Simulation summary

Within PBEsol, Sb2AsS2 [C2/m] is found to have an atomic volume of 23.2 Å3/atom. In the lab, Sb2AsS2 (C2/m) shows a volume of 24.04 Å³/atom (diffraction). A neutral Si vacancy (next to 3 Si) in SnSi7 [R3] (32-atom cell, Si-rich) was studied in LDA (remark: doubtful: it includes the strain energy of another functional's geometry), where its defect formation energy equals 1.15 eV. The (110) surface of anatase-type ZrO2 [I41/amd] (5.6 Å film) was studied in RPBE, where its calculated energy band gap equals 4.02 eV. In the lab, bulk ZrO2 (P21/c) shows a band gap of 5.5 eV. A thin (110)-oriented layer of NiPt (thickness ≈ 12 Å, indexed as {100} in the underlying cubic cell, Fe substituted for the outermost Pt) was studied in PBE, where its calculated energy band gap equals 0.00 eV. K4TiO4 [P-1] was studied in MACE-MPA-0 (machine-learned potential), where its atomic volume equals 19.6 Å3/atom. Within LDA, a Fe atom occupying a Mo lattice site (Fe_Mo) in a sheet of MoS2 (Fe doping level: 14.3%) is found to have a vertical distance between the top and bottom atoms of 3.149 Å, an average bond length at the dopant site (6 nearest neighbors) of 2.239 Å and a per-atom area change ΔA/A0 of -0.538 %. Ni3RuSi8 [Pm-3m] was studied in optB88-vdW, where its E_f equals -0.27 eV/atom. Within r²SCAN, CdZn4Se5 (11-20) [R3m] (8.2 Å thick) (remark: doubtful: it includes the strain energy of another functional's geometry) is found to have a surface energy γ of 0.37 J m-2. Within optB88-vdW, the (110) surface of InBi [F-43m] (14.2 Å film) (remark: doubtful: it includes the strain energy of another functional's geometry) is found to have a surface energy γ of 0.34 J m-2. An Y atom occupying a Zr lattice site (Y_Zr) (8-fold site) in Zr3GeO8 [I-42m] (1 out of 6) was studied in r2SCANh (remark: doubtful), where its M_tot per cell equals 0.250 μ_B and its largest atomic spin magnetic moment equals 0.035 μ_B. Ru2Co3Si5 (110) [P4/mmm] (4.1 Å thick) was studied in PBEsol, where its mean density of states in a window of roughly ±0.2 eV centred on EF equals 0.653 states/eV per atom. A thin (0001)-oriented layer of TaSi2 (approximately 9 Å thick, with Al on the outermost Si sites) was studied in PBEsol, where its average nearest-neighbour interatomic distance equals 2.594 Å, its vertical distance between the top and bottom atoms equals 6.934 Å and its substituent–host nearest-neighbor distance in the film equals 2.694 Å.